Calculated properties

We ran r²SCAN+rVV10 on monoclinic Cs₃Rb₃Au₂N₁₂ [C2/m, #12] and found that its volume is 22.0 Å³ per atom.
We ran DD-r²SCANH with spin-orbit coupling on rhombohedral LaCsTe₂ [R3̄m, #166] and found that its theoretical band gap is 2.47 eV.
When cubic Rb₂SeCl₆ [Fm3̄m, #225] is calculated with r²SCAN+rVV10, the density is 3.15 g/cm³, the energy above competing phases is -103 meV/atom and the cohesive energy is 2.77 eV/atom. As measured, it has a density of 3.07 g/cm³ (cubic I1_1).
When cubic Pt₃CuO₄ [Pm3̄n, #223] is calculated with r2SCAN, the energy of formation is -0.44 eV per atom.
We ran r2SCAN on tetragonal CuSrTeF [P4/nmm, #129] and found that its density is 5.98 g/cm³, its energy above competing phases is 11 meV/atom and its cohesive energy is 4.33 eV/atom.
We ran r2SCAN on orthorhombic Co₅LuP₃ [Pnma, #62] and found that its volume is 11.8 Å³ per atom.
When orthorhombic cesium tin fluoride [Pmmn, #59] is calculated with rev-vdW-DF2, the energy of formation is -2.61 eV per atom.
We ran r²SCAN+rVV10 on trigonal V₂SeBr₂ [P3̄m1, #164] and found that its density is 5.02 g/cm³ and its cohesive energy is 4.25 eV/atom.
We ran r²SCAN+U on orthorhombic potassium iron(II) fluoride [Cmmm, #65] and found that its theoretical band gap is 3.23 eV.
We ran r²SCAN+U on orthorhombic manganese orthosilicate [Imma, #74] and found that its volume is 10.8 Å³ per atom. When Mn2SiO4 (Pnma) is measured, the volume is 11.62 Å³/atom (diffraction).
When BaCd2Ge2 [I4/mmm] is calculated with r2SCAN, the net moment is 0.00 μB per atom.
We ran r2SCAN on monoclinic OsBi₂LiO₆ [P2₁/c, #14] and found that its net moment is 0.00 μB per atom.